DFT results

| Compound | Symmetry | System | measured | Theory | Remark | Theoretical band gap [eV] |
|---|---|---|---|---|---|---|
| BiKF4 | R-3m | - | - | SCAN | - | 4.98 |
| SnSi5C6 | P3m1 | - | - | PBE+D3 | - | 0.93 |
| HgMgS2 | R3m | (0001)-plane biaxial strain: -3% | - | GGA-PBEsol | - | 0.74 |
| Cr2AlCuSe6 | R3 | - | - | LAK | - | 0.00 |
| wurtzite CuI | - | - | CuI (F-43m): band gap = 3.0 eV | HSEsol | - | 2.50 |
| In3GaSb2Bi2 | Cm | - | - | DFT-LDA | - | 0.00 |
| rhombohedral Al4C3 | R-3m | [0001] axis strained by +3%, remaining dimensions unchanged | unstrained Al4C3 (R-3m): band gap = 2.3 eV (single crystal, optical absorption) | DFT-LDA | - | 1.24 |
| Cd2MgO3 | P-3m1 | (0001)-plane biaxial strain: +2% | - | GGA-PBE | - | 0.47 |
| Zn2PbPAs | P4mm | - | - | HSE | - | 0.38 |
| SnGe4Te5 | Cm | -1.2% biaxial strain in the (001) plane | - | HSE06@PBE | doubtful: the step to a band edge, which was taken from another method's bands, may not hold here | 0.62 |
| AlInSb2 | F-43m | - | - | GGA-PBEsol | - | 0.47 |
| ZnCaCl4 | - | two-dimensional (2D) nanosheet, biaxial strain ε∥ = +0.75% | - | HSE06@PBE | - | 5.48 |
| Cd2Pb8S5Te5 | Cm | - | - | HSE06@PBE | - | 1.20 |
| B2NP | P3m1 | +1% [1-100] uniaxial strain | - | GFN1-xTB (tight binding) | - | 1.02 |
| Cs2TeI6 | Fm-3m | - | optical gap = 1.5 eV (powder, 300 K, UV-visible absorption onset) | HSE | - | 1.81 |
| Si7Ge | P-43m | - | - | GW (G0W0 from PBE) | - | 0.90 |
| SnPbO3 | Amm2 | on the lattice of SnGeO3 | unstrained SnPbO3 (Fd-3m): band gap = 2.8 eV (powder, UV-vis diffuse reflectance) | mBJ | - | 3.09 |
| CuAuI2 | P3m1 | - | - | GGA-PBEsol | - | 0.17 |
| wurtzite AlSb | - | - | AlSb (zincblende, F-43m): band gap = 1.62 eV | PBE0 | - | 2.33 |
| W4SeTe7 | P3m1 | - | - | DFT-LDA | - | 0.58 |
| Cr2YRbO6 | P4/mmm | FM ordering | - | r²SCAN | - | 0.00 |
| ZrHfSiO6 | P2 | at 0.5 GPa | - | HSE06@PBE | - | 6.31 |
| NbTaLi2O6 | R3 | - | - | WC | - | 3.51 |
| Sr2CaWO6 | Fm-3m | at 6 GPa | Sr2CaWO6 (double perovskite, P21/c) at ambient pressure: band gap = 3.51 eV (powder, optical gap quoted from earlier work) | HSE06@PBE | - | 4.73 |